At the DFT (PBE) level, PbTi2Si (space group Pmn21, no. 31) (on the lattice of Zr2PbSi) shows a density of states within about 0.2 eV of the Fermi energy of 0.718 states/eV per atom.
According to PBEsol0, CaCdAsCl (space group P-6m2) has a calculated energy band gap of 1.37 eV.
At the DFT-LDA level, CuCaH3 (space group Pm-3m, no. 221) shows an enthalpy of formation of -0.49 eV per atom.
According to r2SCAN meta-GGA, TaScBa2O6 (space group Pmm2, no. 25) (+3% uniaxial strain along [100]) (remark: doubtful) has a mh* (harmonic average over directions) of 1.790 m0.
According to AM05, Sn2ZrAg2Sr (space group R3m, no. 160) (+0.8% biaxial strain in the (0001) plane) has a density of states within about 0.2 eV of the Fermi energy of 0.192 states/eV per atom, a strain energy of 1.285 meV atom⁻¹ and an average in-plane stress (σxx + σyy)/2 (tensile > 0) of 0.983 GPa.
According to rVV10, TcInAgCl6 (space group R3, no. 146) has a theoretical density of 4.131 g/cm3, a mean nearest-neighbour distance of 2.481 Å, an a-axis lattice constant of 6.823 Å, a lattice constant c of 15.95 Å and an average distance from the In site to its 3 nearest neighbors of 2.763 Å.
At the DFT (PBEsol) level, L10 PdCo (spins alternating (001) planes) (remark: doubtful: it includes the strain energy of another functional's geometry) shows a total energy with respect to the ferromagnetically initialised solution of 65.63 meV per Co atom.
At the DFT-LDA level, Zn3Zr (space group I4/mmm, no. 139) shows a mean atomic volume of 15.4 Å^3/atom.
At the PBE+D3(BJ) level, ZnCaF4 (space group Cmmm, no. 65) shows a mean atomic volume of 13.9 Å^3/atom. Experimentally, ZnCaF4 (I41/a) has a volume of 13.00 Å³/atom (diffraction).
According to DFT (PBEsol), orthorhombic NaH2N (+4.5% uniaxial strain along [001]) has an a-axis lattice constant of 7.807 Å, a unit cell dimension b of 8.870 Å, a lattice constant c of 10.59 Å, a theoretical density of 1.413 g/cm3, a mean nearest-neighbour distance of 1.382 Å and a minimum distance from N to its nearest neighbors of 1.035 Å. Experimentally, NaH2N (Fddd) has a = 8.949, b = 10.456, c = 8.061 Å (on the paper's own axes). Experimentally, unstrained NaH2N (orthorhombic, Fddd) has a density of 1.39 g/cm³.
According to MACE-MPA-0 (machine-learned potential), AlGaO3 (space group Cm, no. 8) (-2% biaxial strain in the (010) plane) has a strain energy of 9.679 meV atom⁻¹ and an average in-plane stress (σxx + σyy)/2 (tensile > 0) of -7.730 GPa.
At the DFT (PBE) level, Ge2Sc2Te5 (space group Cm) shows a mean atomic volume of 29.5 Å^3/atom.
According to LDA (VWN), FeAuTe2 (space group P-3m1, no. 164) has a calculated energy band gap of 0.00 eV.
According to WC, PdPt3GeSi3 (space group Pm, no. 6) has a calculated energy band gap of 0.00 eV.
According to DFT (PBEsol), MnBiO4 (space group Cmcm) has a density of states within about 0.4 eV of the Fermi energy of 0.479 states/eV per atom.
According to HSE06 hybrid DFT, RbTlH2 (space group P4/mmm, no. 123) has a calculated energy band gap of 0.55 eV.
At the DFT (PBEsol) level, Ti9Nb (space group P-6m2) (+1.5% uniaxial strain along [0001]) shows a mean atomic volume of 16.9 Å^3/atom.
According to DFT (PBEsol), O3-type sodium chromium disulfide (space group R-3m, no. 166) has an a-axis lattice constant of 3.538 Å, a lattice constant c of 19.24 Å, a theoretical density of 3.322 g/cm3 and a mean nearest-neighbour distance of 2.506 Å. In experiments on it, a = 3.53, c = 19.57 Å (F5_1 type) and the density is 3.3 g/cm³ (caswellsilverite, calculated from cell, X-ray).
According to LDA (VWN), MoWO4 (space group P-3m1, no. 164) has a mh* (harmonic average over directions) of 0.510 m0.
According to PBE+D3(BJ), SiO2 (silica) (space group Cc, no. 9) has a calculated lowest direct band-gap energy E_dir of 5.635 eV. Measurements on SiO2 (P42/mnm) find an optical gap of 8.75 eV (single crystal, 290 K, optical absorption threshold).
According to PET-OMat-S (machine-learned potential), MnAgKS2 (space group I-4m2, no. 119) (remark: not the ground state) has a B0 of 28 GPa.
According to MACE-MPA-0 (machine-learned potential), SiC4 (space group R3m) has a mean atomic volume of 7.6 Å^3/atom.
According to DFT (PBEsol), CoAgCu (space group Imm2) (remark: doubtful: the average over energy may be far from the value at the Fermi level itself, and can even change the other way) has a density of states within about 0.2 eV of the Fermi energy of 1.379 states/eV per atom.
According to DFT (PBEsol), Ag3Ni (space group P4/mmm, no. 123) (-1.5% uniaxial strain along [110], other dimensions held) (remark: without LO-TO splitting) has a highest phonon wavenumber at q = 0 (without LO–TO splitting) of 229 1/cm.
At the MACE-MPA-0 (machine-learned potential) level, TiHfSrBaO6 (space group F-43m, no. 216) shows a polycrystalline longitudinal sound velocity of 6.649 km s⁻¹, a transverse elastic wave velocity in the polycrystal of 3.818 km s⁻¹ and a Debye temperature from elastic constants of 529.1 K.
At the PBE+D3(BJ) level, Sb2SSeTe (space group R3m, no. 160) shows a B0 of 41 GPa.
At the PET-OMat-S (machine-learned potential) level, Co4FeCrGe2 (space group R-3m, no. 166) (-1% biaxial strain in the (0001) plane) shows a strain energy of 2.948 meV atom⁻¹ and an average in-plane stress (σxx + σyy)/2 (tensile > 0) of -4.022 GPa.
According to DFT (PBE), MgCuFeMo (space group P4mm, no. 99) (remark: doubtful: it includes the strain energy of another functional's geometry) has an enthalpy of formation of 0.29 eV per atom.
At the PET-OMat-S (machine-learned potential) level, WTi3O8 (space group C2/m) (+1% biaxial strain in the (001) plane) shows a mean atomic volume of 11.2 Å^3/atom.
At the DFT (PBE) level, PbSi5Ge6 (space group P3m1, no. 156) shows a mean atomic volume of 23.5 Å^3/atom.
According to DFT (PBEsol), CsCl-type HgLi (space group Pm-3m, no. 221) (-1.5% uniaxial strain along [110]) has a calculated energy band gap of 0.00 eV.
According to DFT-LDA, trigonal Te (space group P3121) (remark: without LO-TO splitting) has a highest phonon wavenumber at q = 0 (without LO–TO splitting) of 126 1/cm. Experiment gives it a highest zone-centre phonon of 141 cm⁻¹ (Raman at room temperature).